{"formula": "CaMoN2", "sg": "No. 59", "xc": "PBEsol", "DOS within ~0.2 eV of EF [states/eV per atom]": 0.353, "arithmetic mean of the Voigt and Reuss shear moduli [GPa]": 86.79, "E_VRH [GPa]": 220.8, "Poisson's ratio νH in the Hill approximation": 0.272, "vL (polycrystal) [km s⁻¹]": 7.101, "isotropic aggregate VS [km s⁻¹]": 3.975}
{"formula": "MgFePd6", "sg": "No. 123", "case": "+1% equibiaxial strain in (001)", "xc": "r2SCAN", "magnetization M [μB/atom]": 0.58}
{"formula": "AsTe", "sg": "Cmcm", "xc": "SCAN+rVV10", "DOS within ~0.2 eV of EF [states/eV per atom]": 0.458}
{"formula": "Nb3VAu2", "sg": "C2/m", "xc": "HSE06", "DOS within ~0.4 eV of EF [states/eV per atom]": 0.519}
{"formula": "FeCoPt4Ni4", "sg": "No. 99", "xc": "HSE06", "theoretical band-gap energy [eV]": 0.00}
{"formula": "Ta6FeAl2", "sg": "P-62m", "case": "on the lattice of Zr6FeAl2", "xc": "r2SCAN", "DOS within ~0.2 eV of EF [states/eV per atom]": 0.749}
{"formula": "MnCu4Hg5", "sg": "No. 123", "case": "+1.2% equibiaxial strain in (001)", "xc": "vdW-DF2", "magnetization M [μB/atom]": 0.38}
{"formula": "Pd4AuCuSn4", "sg": "No. 6", "xc": "r2SCAN+SOC", "theoretical band-gap energy [eV]": 0.00}
{"formula": "C16H8N2", "sg": "No. 2", "case": "at 1 GPa", "xc": "r2SCANh", "theoretical band-gap energy [eV]": 2.03}
{"formula": "AgSc4AlSe8", "sg": "No. 111", "case": "+2.4% strain along the [100] axis, no transverse cell relaxation", "xc": "OFR2", "CBM effective mass [m0]": 2.25}
{"formula": "BaCaMn4As4", "sg": "No. 6", "case": "+1% equibiaxial strain in (001)", "xc": "PBEsol", "cell parameter a [Å]": 6.957, "lattice constant b [Å]": 3.792, "length of lattice vector c [Å]": 7.276, "mass per unit volume [g/cc]": 6.050, "avg. NN distance rNN [Å]": 2.541, "shortest Ca–X distance (X in the first shell) [Å]": 3.021}
{"formula": "In4SiS3", "sg": "No. 13", "xc": "LDA", "remark": "doubtful: it includes the strain energy of another functional's geometry", "total energy with respect to the I4/mmm-ordered phase [meV atom⁻¹]": 12.46}
{"formula": "RbMnCl3", "sg": "No. 127", "case": "magnetic moments in a 120° spiral", "xc": "HSE06", "maximum local spin moment [Bohr magnetons]": 4.574, "ΔE vs. the calculation with initially parallel spins [meV per Mn atom]": -20.96, "lab value": "RbMnCl3 (phase not stated): ordered moment 3.9 μB (for Mn, 4.2 K, from (100)+(003)+(101) magnetic lines, neutron diffraction)"}
{"formula": "LaHfNbO6", "sg": "P312", "xc": "MACE-MPA-0 (machine-learned potential)", "frequency of the lowest Γ-point optical mode (negative values denote imaginary frequencies) [cm⁻¹]": 52.31}
{"formula": "Eu2AgAuAs2", "sg": "No. 187", "case": "+3% strain applied along the [1-100] axis", "xc": "r2SCAN", "DOS within ~0.2 eV of EF [states/eV per atom]": 0.844, "electron spin polarization in an energy window around EF [%]": 96.95, "maximum local spin moment [Bohr magnetons]": 6.537, "total energy per atom referenced to zero strain [meV atom⁻¹]": 6.333, "σ (uniaxial, tension positive) [GPa]": 2.913}
{"formula": "CrAu4", "sg": "No. 87", "case": "ferromagnetic alignment", "xc": "HISS", "DOS within ~0.4 eV of EF [states/eV per atom]": 0.249, "electron spin polarization in an energy window around EF [%]": 5.24, "maximum local spin moment [Bohr magnetons]": 4.160, "lab value": "CrAu4 (Au4X structure, I4/m): ordered moment 3.2 μB (for Cr, literature magnetic measurement)"}
{"formula": "Au2ZnGeS2Se2", "sg": "Fmm2", "xc": "HSE06", "remark": "doubtful", "theoretical minimum direct energy gap [eV]": 0.230}
{"formula": "Mg4Sn3", "sg": "No. 71", "case": "at 2 GPa", "xc": "HISS", "theoretical band-gap energy [eV]": 0.00}
{"formula": "VNbS2Se2", "sg": "P-3m1", "xc": "rev-vdW-DF2", "DOS within ~0.2 eV of EF [states/eV per atom]": 0.604, "electron spin polarization in an energy window around EF [%]": -1.38, "maximum local spin moment [Bohr magnetons]": 0.538}
{"formula": "PtGe2O4", "sg": "No. 14", "xc": "CAM-B3LYP", "lowest photon energy hν with α ≥ 10 μm⁻¹ [eV]": 4.957, "reflectance at 589 nm [%]": 13.60, "index of refraction at 589 nm": 2.168, "imaginary part of the refractive index at 589 nm": 0.000, "index of refraction at 193 nm": 2.624, "imaginary part of the refractive index at 193 nm": 0.613}
{"formula": "FeSn5", "sg": "No. 140", "xc": "PET-OMat-S (machine-learned potential)", "atomic volume [Å^3/atom]": 24.5}
{"formula": "rock-salt LaN", "sg": "Fm-3m", "case": "at 3 GPa", "xc": "revPBE0", "theoretical minimum direct energy gap [eV]": 1.414}
{"formula": "CO2 phase III", "xc": "LDA", "atomic volume [Å^3/atom]": 12.4, "lab value": "CO2 (Pa-3): volume 14.82 Å³/atom (150 K, diffraction)"}
{"formula": "Ga2P2SnO8", "sg": "No. 147", "xc": "BEEF-vdW", "harmonic mean of the directional hole effective masses [m0]": 2.915}